{"compound": "Mo3 Ta1 W2", "space_group": "P4/mmm", "method": "HSE06", "calculated E_g [eV]": 0.00}
{"compound": "Al1 Mo1 Ni2", "space_group": "P4/mmm", "method": "WC", "density of electronic states g(E) within roughly 0.2 eV on either side of the Fermi level [states/eV per atom]": 0.777, "Fermi-surface average of v_F [10⁵ m/s]": 3.810}
{"compound": "Nb2TiSiC4", "space_group": "P3m1", "system": "+1.6% uniaxial strain along [11-20]", "method": "HSE06", "density of electronic states g(E) within roughly 0.2 eV on either side of the Fermi level [states/eV per atom]": 0.275, "strain energy E_s [meV atom⁻¹]": 1.491, "uniaxial normal stress (compression negative) [GPa]": 2.343}
{"compound": "C3 Hf1 Ta2", "space_group": "P-3m1", "method": "HSE06", "formation energy per atom [eV per atom]": -0.63}
{"compound": "Pt3 V1", "space_group": "Pm-3m", "system": "-1% [111] uniaxial strain", "method": "LAK", "remark": "doubtful", "net magnetic moment μ [μB/atom]": 0.36, "experimental value": "unstrained Pt3 V1 (Pm-3m): saturation moment per atom 0.025 μB (4.2 K, high-field magnetization to 150 kOe)"}
{"compound": "Zr2HfNbSe8", "space_group": "C2/m", "system": "+2% biaxial strain in the (100) plane, other dimensions held", "method": "optPBE-vdW", "calculated E_g [eV]": 0.00}
{"compound": "Ba1 O3 Pt1", "space_group": "Cmcm", "method": "optB88-vdW", "formation energy per atom [eV per atom]": -1.76}
{"compound": "Al1 Ba2 In1 O5", "space_group": "Imma", "method": "PBEsol", "mean electronic dielectric constant ε_∞": 4.153, "mean long-wavelength refractive index": 2.038}
{"compound": "Br6 Cd1 Li2 Pb1", "space_group": "R3", "method": "r2SCAN", "lowest zone-center optical phonon frequency (negative if imaginary) [cm^-1]": 46.83, "mean electronic dielectric constant ε_∞": 4.023, "mean long-wavelength refractive index": 2.006, "optical anisotropy Δn (n_e − n_o)": -0.011}
{"compound": "Cs1 Ga1 H1 P1", "space_group": "P3m1", "method": "PBEsol", "hole effective mass (harmonic mean over directions) [m_0]": 0.493, "G_H [GPa]": 25.15, "Young's modulus E in the Hill approximation [GPa]": 62.02, "elastic stiffness constant C11 [GPa]": 91.12, "elastic stiffness constant C12 [GPa]": 23.90}
{"compound": "Ag1 Nb2", "space_group": "P4/nmm", "method": "PBEsol", "bulk modulus K [GPa]": 170}
{"compound": "Co4 Ni1 Ti1", "space_group": "F-43m", "method": "r2SCAN", "remark": "doubtful", "lowest zone-center optical phonon frequency (negative if imaginary) [cm^-1]": 15.48}
{"compound": "Cd4 Hg1 S3 Te2", "space_group": "R3m", "system": "[11-20]–[1-100] shear strain: +4.5%", "method": "r2SCAN", "remark": "without LO-TO splitting", "highest optical phonon frequency at Γ [cm^-1]": 284}
{"compound": "LaZr3N4", "space_group": "Cmmm", "method": "PBEsol", "density of electronic states g(E) within roughly 0.2 eV on either side of the Fermi level [states/eV per atom]": 0.289, "G_H [GPa]": 133.8, "Young's modulus E in the Hill approximation [GPa]": 335.4, "Poisson's ratio (Voigt–Reuss–Hill average)": 0.253, "longitudinal sound velocity v_l (polycrystalline) [km s⁻¹]": 7.377, "transverse sound velocity v_t of the polycrystalline aggregate [km s⁻¹]": 4.240}
{"compound": "H6 Li2 Pt1", "space_group": "Fm-3m", "system": "+3.6% (001) biaxial strain", "method": "LDA", "lowest zone-center optical phonon frequency (negative if imaginary) [cm^-1]": 151.5, "mean electronic dielectric constant ε_∞": 4.525, "mean long-wavelength refractive index": 2.127, "optical anisotropy Δn (n_e − n_o)": 0.002}
{"compound": "Br2 O2 S1 Sr4", "space_group": "C2/m", "method": "rSCAN", "m_e* [m_0]": 0.37}